crystal; space group; system; method; remark; volume [Å³/atom]; experiment
bismuth niobate; Cmc2_1; -; DFT-HSE06; -; 14.0; BiNbO4 (P-1): volume = 13.55 Å³/atom (diffraction)
Zr3PdCu2Al3; P-62m; -; DFT-PBEsol; -; 16.6; -
Y3SeS2; P-3m1; -; DFT-r2SCAN; -; 22.0; -
Hg3SeTe2; P6_3mc; -; Stillinger-Weber (force field); -; 31.8; -
YSi2NbO8; I-4m2; -; TM; -; 11.1; -
Nb2Ru2CN; Pm; -; DFT-PBEsol; -; 12.1; -
half-Heusler TiCoSb; F-43m; -; DFT-PBEsol; -; 16.4; -
GaAl4N2Sb3; I-4m2; -; DFT-r2SCAN; -; 19.5; -
SiF4; I-43m; -; HSE06+D3; -; 16.0; volume = 15.83 Å³/atom (diffraction)
LaTaAs; P4/nmm; -; PET-MAD-S 1.6 (machine-learned potential); -; 22.6; -
AlAsO4; Cmmm; -; PET-MAD-S 1.6+D3(BJ) (machine-learned potential); -; 8.9; AlAsO4 (P3121): volume = 13.63 Å³/atom (293 K, diffraction)
MgScCo4; F-43m; -; DFT-PBEsol; -; 12.9; -
Mg2Zn2S3Te; R3m; -; DFT-r2SCAN; -; 23.4; -
Hf4InGaC2; P-6m2; -; r2SCAN+D3(BJ); -; 16.7; -
rock-salt YAs; Fm-3m; -; DFT-PBEsol; -; 23.7; volume = 24.21 Å³/atom (diffraction)
HfMo3S6Te2; P3m1; -; vdW-DF3-opt2; -; 20.3; -
In2AlP2As; P3m1; under biaxial strain of -3% in the (0001) plane; DFT-r2SCAN; -; 23.7; -
RbIn4I5; I4/m; under biaxial strain of +2.25% in the (001) plane; DFT-r2SCAN; -; 45.9; -
LiKAl2S4; I-4; -; vdW-DF-cx; -; 22.2; -
wurtzite CdSe; P63mc; -; PET-MAD-S 1.6 (machine-learned potential); -; 28.8; volume = 28.05 Å³/atom (diffraction)
bismuth sulfobromide; P2_1/m; -; rVV10; -; 31.4; BiSBr (Pnma): volume = 26.00 Å³/atom (diffraction)
CdNi; R-3m; -; DFT-r2SCAN; -; 15.2; CdNi (Fd-3m): volume = 15.41 Å³/atom (293 K, diffraction)
ZnP2Te; R3m; -; vdW-DF2; doubtful: it relaxed to a cell whose proportions differ from the given one's by over 8%; 26.5; -
AgAlS2; R-3m; -; vdW-DF2; -; 21.3; AgAlS2 (P3m1): volume = 18.14 Å³/atom (diffraction)